{"compound": "CsS5SnTa", "space_group": "P1", "method": "r2SCAN", "electronic part of the relative permittivity (εel)": 5.66}
{"compound": "TbTl", "space_group": "Cmcm", "method": "PBEsol, quasi-harmonic to first order", "PBEsol coefficient of linear thermal expansion (CLTE) at 300 K, averaged over the three axes [10⁻⁶/K]": 12.8, "average αL (PBEsol, 300–1000 K) [10⁻⁶/K]": 12.9, "GGA-PBEsol mean Grüneisen coefficient at 300 K": 1.60, "isochoric thermal pressure coefficient at 300 K calculated with the PBEsol functional [MPa/K]": 2.42}
{"compound": "BeZr", "space_group": "Pm-3m", "method": "r2SCAN", "formation energy [eV atom⁻¹]": -0.1}
{"compound": "LiMg2Sn2Y", "space_group": "P-3m1", "method": "r2SCAN", "net spin moment [μB/atom]": 0.0}
{"compound": "nickel ditelluride (NiTe2)", "space_group": "Pa-3", "system": "wavelength: 250, thickness: 10", "method": "PBEsol", "minimum ħω_p over polarizations [eV]": 3.06, "intermediate-to-maximum principal plasma frequency ratio": 1, "width of the energy window where the principal components of Re ε differ in sign [eV]": 0.00, "absolute reflectance anisotropy between polarizations at 250 nm [points]": 0}
{"compound": "rocksalt lanthanum monoxide", "space_group": "Fm-3m", "method": "PBEsol", "average linear CTE at 300 K from full quasi-harmonic PBEsol calculations [10⁻⁶/K]": 10.2, "PBEsol share of the thermal expansion from γ > 0 modes offset by γ < 0 modes at 300 K [%]": 1}
{"compound": "thorium titanate (ThTi2O6)", "space_group": "P-31m", "measured": "ThTi2O6 (C2/m): volume = 12.86 Å³/atom (diffraction)", "method": "HSE06", "volume per atom [Å3/atom]": 12}
{"compound": "MgS4Tl2Zr", "space_group": "C2/c", "method": "r2SCAN, averaged at 300 K", "average hole effective mass [m0]": 0.36}
{"compound": "In3Se2Ta", "space_group": "P-6m2", "method": "r2SCAN+rVV10", "net spin moment [μB/atom]": 0.0}
{"compound": "Al3CN3Si", "space_group": "Pmn21", "method": "r2SCAN+D4", "volume per atom [Å3/atom]": 10}
{"compound": "N2ThZn", "space_group": "P63/mmc", "method": "r2SCAN", "volume per atom [Å3/atom]": 18}
{"compound": "HgO2Rb2", "space_group": "I4/mmm", "method": "a calculation of effective masses (r2SCAN on HSE06's structure, without spin-orbit coupling)", "hole effective mass in the lightest direction [m0]": 3.05, "highest hole effective mass in any crystal direction [m0]": 8.33, "energy separation between the highest and second-highest valence bands at the VBM k-point [eV]": 0.00, "minimum energy separation to the next conduction band for states near the CBM [eV]": 1.66, "smallest energy separation to the next band among states near the valence band maximum [eV]": 0.00}
{"compound": "LiO9ReV2", "space_group": "P4/n", "system": "compare: mixture", "method": "PBEsol", "DFT energy gap at the PBEsol level [eV]": 0.97}
{"compound": "BiCaTe2", "space_group": "P4/mmm", "method": "r2SCAN", "volume per atom [Å3/atom]": 34}
{"compound": "cinnabar-type mercuric selenide", "space_group": "P3221", "measured": "HgSe (F-43m): band gap = 0.0 eV (zero-gap material)", "method": "HSE06", "calculated band gap [eV]": 1.2}
{"compound": "Sn2Y", "space_group": "Cmmm", "method": "r2SCAN", "D_calc [g/cm3]": 6.85, "energy relative to the most stable decomposition products [meV atom⁻¹]": 25, "crystal binding energy relative to isolated atoms [eV atom⁻¹]": 4.16, "DOS(EF) [per eV per atom]": 0.36}
{"compound": "chalcopyrite ZGP", "measured": "hole mass = 0.5 m_e (chalcopyrite)", "method": "r2SCAN", "electron effective mass for density of states calculations [m0]": 1.12, "m*e along the lightest axis [m0]": 0.32, "electron effective mass in the heaviest direction [m0]": 0.48, "energy separation to the next conduction band at the CBM [eV]": 0.37, "hole density-of-states effective mass [m0]": 0.53, "hole effective mass in the lightest direction [m0]": 0.37}
{"compound": "CuDy2RbSe4", "space_group": "Cmcm", "method": "PBEsol, harmonic", "maximum lattice vibrational frequency at the PBEsol level [cm⁻¹]": 214, "largest imaginary phonon frequency from PBEsol (shown as negative, 0 if none) [cm⁻¹]": 0, "lowest Γ-point optical phonon frequency (PBEsol, negative if imaginary) [cm⁻¹]": 26, "normalized first moment of the Cu partial phonon DOS (PBEsol) [cm⁻¹]": 123, "DFT-PBEsol per-axis ⟨u²⟩^(1/2) of Cu at T = 298 K [Å]": 0.119, "DFT-PBEsol per-axis ⟨u²⟩^(1/2) of Cu at T = 0 K [Å]": 0.0513}
{"compound": "AgF6NO2", "space_group": "R-3", "method": "r2SCAN+rVV10", "net spin moment [μB/atom]": 0.0}
{"compound": "lanthanum oxyiodide (LaOI)", "space_group": "P4/nmm", "method": "r2SCAN, of the electrons alone, at long wavelengths", "double refraction": 0.142, "RI": 2.104}
{"compound": "scheelite SrWO4", "space_group": "I41/a", "method": "r2SCAN", "electronic part of the relative permittivity (εel)": 3.34, "lowest zone-centre optical mode frequency [cm⁻¹]": 75, "highest optical phonon frequency for q → 0 including the nonanalytic term [cm⁻¹]": 933, "mean polar phonon frequency [cm⁻¹]": 166}
{"compound": "thallium monoselenide (TlSe)", "space_group": "Fm-3m", "method": "r2SCAN, for the best-conducting or the mean polarisation", "photon energy for an interband contribution of 1 to the imaginary permittivity (light polarized along the best-conducting direction or polarization-averaged) [eV]": 1.34, "first plasmon energy Ep (best-conducting or mean polarisation) [eV]": 1.40}
{"compound": "Ba2MgOsO6", "space_group": "Fm-3m", "method": "r2SCAN", "formation energy [eV atom⁻¹]": -2.5}
{"compound": "Bi3Cl3O2S", "space_group": "P4mm", "method": "r2SCAN", "r2SCAN electronic dielectric constant": 8.11}
{"compound": "DyN2Pa", "space_group": "R-3m", "method": "r2SCAN", "remark": "4f levels left out", "calculated band gap [eV]": 0.0}
{"compound": "BaSSn2Te2", "space_group": "Imm2", "method": "r2SCAN", "remark": "without LO-TO splitting", "highest phonon wavenumber at q = 0 (without LO–TO splitting) [cm⁻¹]": 158}
{"compound": "Ga2LiO6Sb", "space_group": "R3", "method": "PBE", "D_calc [g/cm3]": 5.77, "energy relative to the most stable decomposition products [meV atom⁻¹]": 49, "crystal binding energy relative to isolated atoms [eV atom⁻¹]": 4.52}
{"compound": "BaClO2Sb", "space_group": "Cmcm", "method": "r2SCAN", "net spin moment [μB/atom]": 0.0}
{"compound": "CNiY", "space_group": "P42/mmc", "method": "r2SCAN", "formation energy [eV atom⁻¹]": -0.5}
{"compound": "CaGeI4La2", "space_group": "P-3m1", "system": "gap: G0W0, wavelength: 1064, thickness: 500", "method": "r2SCAN+rVV10 with independent particles and G0W0's gap, at long wavelengths", "static refractive index in the independent-particle approximation": 2.81, "static birefringence Δn (IPA)": 0.475}
{"compound": "SrAg4Bi2", "space_group": "R-3m", "method": "optB86b-vdW", "formation energy [eV atom⁻¹]": -0.2}
{"compound": "AsBiK2Sn2", "space_group": "Pca21", "method": "r2SCAN", "formation energy [eV atom⁻¹]": -0.4}